First-principles data

trigonal Ir11AgSn10Te2 (space group P-3m1); r2SCAN; volume: 20.0 Å³ per atom
Na5Bi6Te12 (space group R-3m); r²SCAN+rVV10; volume: 32.5 Å³ per atom
TlAg6Cu6Al11S24 (space group C2); r²SCANh; volume: 20.0 Å³ per atom
rhombohedral Hf2Ta8CuC9N2 (space group R-3m); r2SCAN; volume: 11.6 Å³ per atom
orthorhombic In2SeS2 (space group Fddd); r2SCAN; volume: 24.1 Å³ per atom
triclinic Mg38GeO40 (space group P1); HSE06; volume: 9.4 Å³ per atom
Yb4As3 (space group I-43d); r2SCAN; volume: 23.9 Å³ per atom [lab value: Yb4As3 (R3c): volume 24.48 Å³/atom (diffraction)]
trigonal Pd2Cu (space group P-3m1); r2SCAN; volume: 13.9 Å³ per atom
rhombohedral Ca2Ge3O8 (space group R-3c); r2SCAN; volume: 11.8 Å³ per atom
orthorhombic RbMnN2 (space group Cmce); r2SCAN; volume: 17.0 Å³ per atom
tetragonal BaLa4As4S (space group I4/mmm); r²SCAN+rVV10; volume: 30.1 Å³ per atom
trigonal Sr3Nb6F20 (space group P-3m1); r2SCAN; volume: 16.1 Å³ per atom
trigonal Mg6PdHf5Br36 (space group P321); HSEsol; volume: 30.9 Å³ per atom
monoclinic IrIn31Sb32 (space group C2); r²SCAN+rVV10; volume: 34.4 Å³ per atom
triclinic Pt3Rh4Se13 (space group P1); r²SCAN+rVV10; volume: 20.1 Å³ per atom
trigonal KSi18C18H12Br (space group P312); r2SCAN; volume: 12.0 Å³ per atom
tetragonal Nb2AuSi2Sb2 (space group P-4m2); r2SCAN; volume: 19.7 Å³ per atom
hexagonal Hf5PbSnB8 (space group P-6m2); r2SCAN; volume: 12.8 Å³ per atom
hexagonal Cu6As (space group P63/m); r2SCAN; volume: 12.2 Å³ per atom
orthorhombic BaPaHfSiN3 (space group Cmcm); r²SCAN+rVV10; volume: 17.3 Å³ per atom
Sr2Bi2O4Se (space group I4/mmm); r²SCAN+rVV10; volume: 19.6 Å³ per atom
orthorhombic Mg3VO4 (space group Cmmm); r²SCAN+U; volume: 9.5 Å³ per atom
ZnHfZrN3 (space group R3m); r2SCAN; volume: 12.1 Å³ per atom
trigonal HfTa3Sn2C3 (space group P3m1); r²SCAN+rVV10; volume: 14.7 Å³ per atom